[HSE06] orthorhombic In4AlP3As2 (Imm2, No. 44), constrained to the Ga4AlP3As2 lattice: theoretical minimum direct band gap = 1.469 eV
[vdW-DF] parkerite-type Pd3Bi2Se2, uniaxial [001] strain of -0.75%: near-Fermi-level density of states (DOS, window half-width ≈ 0.4 eV) = 0.382 states/eV per atom, elastic strain energy = 0.187 meV per atom, uniaxial stress (+ tensile, − compressive) = -0.312 GPa
[PBEsol] tetragonal Sr2ScO3F (P4/nmm, No. 129): volume = 14.8 A^3/atom
[PET-OMAD-S (machine-learned potential)] rhombohedral Ta5Ge2C3 (R-3m, No. 166): c44 = 166.5 GPa, ν_VRH = 0.292, polycrystalline longitudinal sound velocity = 5.088 km/s, isotropic aggregate V_S = 2.759 km/s, Debye temperature from elastic constants = 386.9 K
[r2SCAN] Pb3Hg3S2Te4 (P3m1): volume = 37.1 A^3/atom
[r2SCAN] monoclinic K2Sn2O5 (C2/m, No. 12) (remark: doubtful): orientationally averaged effective hole mass (harmonic average) = 4.602 m0
[PBEsol] pyrochlore La2Zr2O7: volume = 14.1 A^3/atom [experiment: volume 14.35 Å³/atom (diffraction)]
[B3PW91] ZnSb2O6 (P-31m): theoretical E_gap = 3.44 eV [experiment: ZnSb2O6 (P42/mnm): band gap 3.35 eV (powder, UV-vis diffuse reflectance)]
[RPA@PBEsol] hexagonal IrCo5 (P-62m, No. 189) (remark: doubtful: it includes the strain energy of another functional's geometry): formation energy = -0.05 eV per atom
[r²SCAN+D3(BJ)] monoclinic C4H4I2CdN2 (C2/c, No. 15): wavenumber of the lowest-lying optical phonon at the Brillouin zone centre (negative if imaginary) = 25.08 cm⁻¹, average ε_∞ = 3.720, long-wavelength index of refraction (isotropic average) = 1.929
[PBEsol+DMFT] Ti2TaAl3 (Cmmm), -3.6% uniaxial strain along [100], other dimensions held: theoretical E_gap = 0.00 eV
[PBEsol] trigonal CsMnRuO6 (P-31m, No. 162): formation energy = -1.31 eV per atom
[PET-OMAD-S (machine-learned potential)] CdHg3Te4 (Pmn21), -1.5% biaxial strain in the (001) plane: volume = 33.9 A^3/atom
[HSE06] NbCo2 (P63/mmc), -0.5% uniaxial strain along [0001]: theoretical E_gap = 0.00 eV [experiment: unstrained NbCo2 (MgCu2 type, Fd-3m): band gap 0 eV (a metal, no gap)]
[r²SCAN+D3(BJ)] C6H4N2Se (P21/c), at 1.5 GPa (remark: doubtful: two programs disagree under rVV10): electron effective mass = 2.54 m0
[rev-vdW-DF2] Ga5N4Sb (R3m), +0.5% biaxial strain in the (0001) plane: volume = 14.8 A^3/atom